compound  symmetry  case  functional  remark  result  observed
Al4AsSb3  P3m1  (11-20) surface, 8.5 Å film  DFT (r2SCAN)  -  calculated min. direct gap 1.638 eV  -
Pt2Al3  P-3m1  Nb substituting for Al (6-fold site), 1 in 18  AM05  -  average DOS within approximately ±0.4 eV of the Fermi level 0.277 states/eV per atom  -
CoMnS3 (010)  P2_1/m  9.8 Å thick layer  HISS  doubtful: it includes the strain energy of another functional's geometry  surface energy per unit area 1.65 J/m^2  -
Ca3Ga5  P2_1/m  neutral H at an interstitial site, periodic cell with 32 atoms  DFT (r2SCAN)  -  largest atomic shift in the host crystal 0.172 Å  -
antifluorite Mg2C (110)  -  7.7 Å thick layer  hybrid DFT (HSE06)  -  conduction band minimum below the vacuum level 3.30 eV  -
Mo2CoNiSi2  R3m  Sb on the Si site (4-fold site), sublattice concentration 1/8  vdW-DF2  -  average DOS within approximately ±0.4 eV of the Fermi level 0.968 states/eV per atom  -
2H-YCuO2  P63/mmc  Br substituting for O, 1 in 16  r2SCAN+rVV10  -  net magnetic moment of the simulation cell (spin only) 1 Bohr magnetons; largest local spin magnetic moment μ_spin 0.174 Bohr magnetons  -
WCr3  Fm-3m  neutral vacancy on the Cr sublattice (next to 8 Cr), periodic cell with 32 atoms  PBEsol+DMFT  -  largest long-lived d-shell local moment in the paramagnetic state 0.186 Bohr magnetons; max. instantaneous d moment 2.011 Bohr magnetons  -
Ca7Pd2Au2 (010)  Imm2  7.6 Å thick layer  GAM  doubtful: it includes the strain energy of another functional's geometry  surface energy per unit area 0.84 J/m^2  -
NaSrBi  -  (10-10) slab, thickness t ≈ 7 Å (ordered-cell indices), Ca substitution at the outermost Sr sites  HISS+SOC  -  valence band maximum below the vacuum level 3.52 eV  -
Hf3PTe3 (010)  P2_1/m  3.8 Å thick layer  r2SCAN+SOC  -  average DOS within approximately ±0.2 eV of the Fermi level 0.566 states/eV per atom  -
Sc2Pd8Zn2InGa3  Immm  -  MACE-MPA-0 (machine-learned potential)  doubtful: it relaxed to a cell whose proportions differ from the given one's by over 8%  formation energy per atom -0.68 eV/atom  -
AgCrP2S6  P2/c  Hg on the Ag site, sublattice concentration 1/4  r2SCAN+rVV10  not the ground state  cell length a 6.757 Å; b 10.61 Å; length of lattice vector c 5.916 Å; ⟨dNN⟩ (dopant site, 6-fold coordination) 2.792 Å; volume change per atom -0.119 %  -
SiGe3C6  Cm  -  DFT (r2SCAN)  -  orientationally averaged effective hole mass (harmonic average) 0.323 m_e; energy relative to the composition-weighted average of Si2C3 and Ge2C3 in their Cm forms 7.884 meV per atom  -
K2PtSb2  Cmcm  -  DFT (PBEsol)  -  mean atomic volume 31.9 Å3/atom  -
La2Pd4As3P  P-4m2  neutral vacancy on the Pd sublattice (site 2 of 3), periodic cell with 40 atoms  optB88-vdW  -  average DOS within approximately ±0.4 eV of the Fermi level 0.375 states/eV per atom  -
Bi2Sb4Se4Te5  Cm  2D sheet, 1L nanosheet  N12  doubtful  conduction band minimum below the vacuum level 4.26 eV  -
TaTi3Co12  Immm  -  DFT (PBEsol)  -  average DOS within approximately ±0.4 eV of the Fermi level 1.282 states/eV per atom; spin polarisation near the Fermi level -40.27 %; G_VRH 88.00 GPa; polycrystalline Young's modulus (Hill) 232.2 GPa; max. Γ phonon freq. (computed cell) 283.8 1/cm; largest local spin magnetic moment μ_spin 1.212 Bohr magnetons  -
GdSi  Pnma  -  PBEsol+SOC  -  magnetic moment 3.60 μB/atom  saturation moment per atom = 3.65 μB (single crystal, in a saturating field, 4.2 K, pulsed-field magnetization up to 40 T)
Ti5Zn2Al  I4/mmm  vanadium on the Ti site (next to 4 Al and 8 Ti), sublattice concentration 1/20  MACE-MPA-0 (machine-learned potential)  -  energy of substitution 0.46 eV  -
CuSeO4  C2/c  Ta substituting for Se, 1 in 6  DFT (r2SCAN)  -  cell length a 7.887 Å; b 5.854 Å; length of lattice vector c 7.684 Å; ⟨dNN⟩ (dopant site, 4-fold coordination) 1.851 Å; volume change per atom 2.873 %  -
InGeI3  Cmcm  Mn on the In site, sublattice concentration 1/6  DFT (LDA)  doubtful: the moment doesn't fit the electron count, so bands are partly filled on this k-mesh  net magnetic moment of the simulation cell (spin only) 4.726 Bohr magnetons; largest local spin magnetic moment μ_spin 4.415 Bohr magnetons  -
Ni5O8 (100)  C2/m  13.5 Å thick layer  vdW-DF2  not the ground state  conduction band minimum below the vacuum level 5.28 eV  -
Ba2IrCuS4O2  C2/m  -  MACE-MPA-0 (machine-learned potential)  -  formation energy per atom -1.16 eV/atom  -